First-principles data

Within DFT (r2SCAN), Cr3AlB4 (space group Pmmm) is found to have a volume per atom of 9 A^3/atom. Experiment gives it a volume of 8.83 Å³/atom (diffraction).

monoclinic ZnSr$_{2}$TeO$_{6}$ (space group C2/m, no. 12) was studied in DFT (r2SCAN), where its volume per atom equals 13 A^3/atom.

Within DFT (r2SCAN), cubic GaLa$_{3}$O (space group Pm$\bar{3}$m, no. 221) is found to have a volume per atom of 25 A^3/atom.

Within DFT (r2SCAN), cubic AuSc (space group Pm$\bar{3}$m, no. 221) is found to have a volume per atom of 19 A^3/atom. Measurements on it find a volume of 19.14 Å³/atom (diffraction).

Within DFT (r2SCAN), CrPt5 (space group Cmmm) is found to have a volume per atom of 15 A^3/atom.

Within DFT (r2SCAN), Cu2MgSiSeS3 (space group Cm) is found to have a volume per atom of 19 A^3/atom.

Within DFT (r2SCAN), cubic Cu$_{3}$Ir (space group Pm$\bar{3}$m, no. 221) is found to have a volume per atom of 12 A^3/atom.

Zn3BeS4 (space group R3m) was studied in r²SCANh, where its volume per atom equals 18 A^3/atom.

Within DFT (r2SCAN), orthorhombic SnAu$_{2}$Sr$_{2}$ (space group Immm, no. 71) is found to have a volume per atom of 27 A^3/atom.

Within DFT (r2SCAN), monoclinic BeK$_{2}$O$_{2}$ (space group P2$_{1}$/c, no. 14) is found to have a volume per atom of 16 A^3/atom.

Within r²SCANh, Zn5SeS4 (space group I-4) is found to have a volume per atom of 20 A^3/atom.

Within DFT (LDA), Y3Pd2 (space group R-3) is found to have a volume per atom of 23 A^3/atom.

Within DFT (r2SCAN), hexagonal PbAl$_{5}$Ba$_{5}$ (space group P$\bar{6}$m2, no. 187) is found to have a volume per atom of 33 A^3/atom.

Within PBE0, orthorhombic Lu$_{2}$CaO$_{4}$ (space group Cmcm, no. 63) is found to have a volume per atom of 13 A^3/atom. Experimentally, Lu2CaO4 (Pnma) has a volume of 13.29 Å³/atom (diffraction).

Within rev-vdW-DF2, Sc2SBr2 (space group R-3m) is found to have a volume per atom of 23 A^3/atom.

Within DFT (r2SCAN), Mn3Fe2SiC (space group Cmcm) is found to have a volume per atom of 11 A^3/atom.

orthorhombic Ag$_{3}$SbSe$_{4}$ (space group Pmn2$_{1}$, no. 31) was studied in r²SCAN+rVV10, where its volume per atom equals 26 A^3/atom.

Within DFT (r2SCAN), cubic AlPd$_{6}$V (space group Fm$\bar{3}$m, no. 225) is found to have a volume per atom of 15 A^3/atom.

Within rev-vdW-DF2, rhombohedral SnSb$_{2}$Te$_{4}$ (space group R$\bar{3}$m, no. 166) is found to have a volume per atom of 33 A^3/atom. Measurements on it find a volume of 31.94 Å³/atom (diffraction).

Within r²SCAN+rVV10, K4BeAs2 (space group R-3m) is found to have a volume per atom of 34 A^3/atom. When it is measured, the volume is 34.33 Å³/atom (diffraction).

Within DFT (r2SCAN), monoclinic AlBaBO$_{4}$ (space group Cm, no. 8) is found to have a volume per atom of 14 A^3/atom.

Na2ZnSi2O6 (space group Fdd2) was studied in hybrid DFT (HSE06), where its volume per atom equals 13 A^3/atom. In experiments on it, the volume is 12.87 Å³/atom (diffraction).

orthorhombic Cd$_{4}$Rb$_{3}$ (space group Cmcm, no. 63) was studied in r²SCAN+rVV10, where its volume per atom equals 39 A^3/atom.

Within DFT (r2SCAN), tetragonal Ga$_{3}$Ta (space group I4/mmm, no. 139) is found to have a volume per atom of 16 A^3/atom. When it is measured, the volume is 16.05 Å³/atom (diffraction).